DFT results

According to DFT-PBE, a neutral tellurium antisite on the platinum site (TePt) (next to 3 Se and 3 Te) in a sheet of Pt$_{2}$Se$_{3}$Te (24-atom cell, from the pure elements) has a defect formation enthalpy ΔH$_{f}$ of 1.51 eV. At the HSE06@PBE level, a 2D form of 4H-GaSe (3 layers) shows a theoretical band gap E$_{g}$ of 1.94 eV. In the lab, GaSe (P63mc) shows a band gap of 3.0 eV (film, 2 layers, 77 K, scanning tunnelling spectroscopy). At the PET-OMat-S (machine-learned potential) level, neutral interstitial copper ($\mathrm{Cu_{i}}$) in Cd$_{2}$SSe in #156 (36-atom cell, from the pure elements) shows a defect formation enthalpy ΔH$_{f}$ of 1.34 eV. According to DFT-PBE, the TiS (11-20) surface in #187 (6.4 Å film) has an average DOS within approximately ±0.2 eV of the Fermi level of 0.860 states/eV per atom. At the PBE+D3(BJ) level, ZrSn3Se8 in P-3m1 shows a theoretical electronic gap between occupied and empty levels of 0.000 eV. According to DFT-PBE, Ga2Al2SiO8 in C2/m has a mean interatomic distance between gallium and its 4 nearest neighbouring atoms of 1.855 Å. At the PBEsol+D3 level, the Cd$_{2}$ZnS$_{2}$Se (100) surface in #119 (6.1 Å film) (remark: doubtful: it includes the strain energy of another functional's geometry) shows an E$_{surf}$ of 0.68 J m⁻². At the SCAN level, the (110) surface of zinc-blende HgSe in F-43m (13.0 Å film) shows a theoretical E$_{g}$ (direct) of 0.400 eV. As measured, bulk HgSe (F-43m) has a band gap of 0.0 eV (zero-gap material). At the DFT-PBEsol level, a neutral N vacancy (site 2 of 6) in Ga2AlN3 in P3m1 (48-atom cell) shows an average outward movement of the atoms coordinating the defect site of -0.025 Å and a largest host-atom relaxation distance of 0.088 Å. At the DFT-PBE level, the C54-TiSi$_{2}$ (001) surface (4.3 Å film) shows a mean nearest-neighbour distance of 2.490 Å, a distance between the top and bottom atomic planes of the slab of 2.235 Å and a shortest nearest-neighbor distance of 2.455 Å. According to rev-vdW-DF2, a 2D form of NiGa$_{2}$S$_{4}$ in #164 (2 layers) has a cleavage energy E$_{cl}$ of 0.27 J m⁻². According to DFT-PBEsol, the Pb$_{5}$S$_{3}$SeTe (11-20) surface in #160 (4.3 Å film) has an E$_{surf}$ of 0.26 J m⁻². At the DFT-r2SCAN level, a neutral gallium vacancy (VGa) (site 6 of 6) in Ga$_{6}$P$_{5}$As in #156 (36-atom cell, from the pure elements) (remark: doubtful: it includes the strain energy of another functional's geometry) shows a defect formation enthalpy ΔH$_{f}$ of 3.48 eV. According to DFT-r2SCAN, CdTeMoO$_{6}$ in #113 has a conduction-band effective mass of 1.57 m0. At the rev-vdW-DF2 level, a neutral tellurium vacancy (VTe) (next to 3 Ta) in TaWTe$_{4}$ in #187 (24-atom cell) shows an average outward movement of the atoms coordinating the defect site of -0.221 Å and a largest host-atom relaxation distance of 0.276 Å. At the HSE06@PBE level, the Al$_{2}$AsP (010) surface in #26 (20.4 Å film) shows a theoretical E$_{g}$ (direct) of 2.342 eV.